DFT results

Task: estimate the GGA-PBEsol result for tetragonal BaNi2As2 (I4/mmm).
Answer: mean atomic volume 19.5 Å3/atom

Q: What does GGA-PBEsol give for ordered Sn0.25Si0.75 (Fmm2)?
A: The mean atomic volume is 25.2 Å3/atom.

Task: estimate the GGA-PBEsol result for ordered Ba0.5Sr0.5HfO3 (I-42m).
Answer: mean atomic volume 13.9 Å3/atom

Q: What does GGA-PBEsol give for Rb2SnBr2Cl4 (I4/mmm)?
A: The mean atomic volume is 30.2 Å3/atom.

Task: estimate the PW91 result for hcp palladium.
Answer: mean atomic volume 15.4 Å3/atom
In experiments on Pd (Fm-3m), the volume is 14.71 Å³/atom (diffraction).

Task: estimate the rev-vdW-DF2 result for ordered W0.5Mo0.5Se2 (Cm).
Answer: mean atomic volume 20.6 Å3/atom

Task: estimate the PET-OMat-S (machine-learned potential) result for wurtzite GaP (P63mc).
Answer: mean atomic volume 20.9 Å3/atom
In experiments on GaP (F-43m), the volume is 20.24 Å³/atom (diffraction).

Q: What does rigid-ion Morse (force field) give for alpha-PbO2-type stannic oxide?
A: The mean atomic volume is 11.8 Å3/atom.
In experiments on SnO2 (P42/mnm), the volume is 11.97 Å³/atom (diffraction).

Task: estimate the GGA-PBEsol result for C2 Si1 Ti1 (P3m1).
Answer: mean atomic volume 11.5 Å3/atom

Task: estimate the PET-OMat-S (machine-learned potential) result for Br6 K1 Rb1 Se1 (I-4m2).
Answer: mean atomic volume 35.1 Å3/atom

Task: estimate the MACE-MPA-0+D3(BJ) (machine-learned potential) result for As1 H5 O10 P2 (P-1).
Answer: mean atomic volume 9.9 Å3/atom

Q: What does GGA-PBEsol give for SrCaMg4 (P63mc)?
A: The mean atomic volume is 29.0 Å3/atom.

Task: estimate the bond-order (force field) result for Cd3 Se1 Te2 (P3m1).
Answer: mean atomic volume 31.7 Å3/atom

Q: What does GGA-PBE give for rutile tungsten dioxide?
A: The mean atomic volume is 11.3 Å3/atom.
In the lab, WO2 (P21/c) shows a volume of 11.09 Å³/atom (diffraction).

Q: What does PET-MAD-S 1.6 (machine-learned potential) give for ordered Ba0.5Sr0.5F2 (Pmn21)?
A: The mean atomic volume is 16.4 Å3/atom.

Task: estimate the r²SCAN result for InGa3Sb4 (P-43m).
Answer: mean atomic volume 30.4 Å3/atom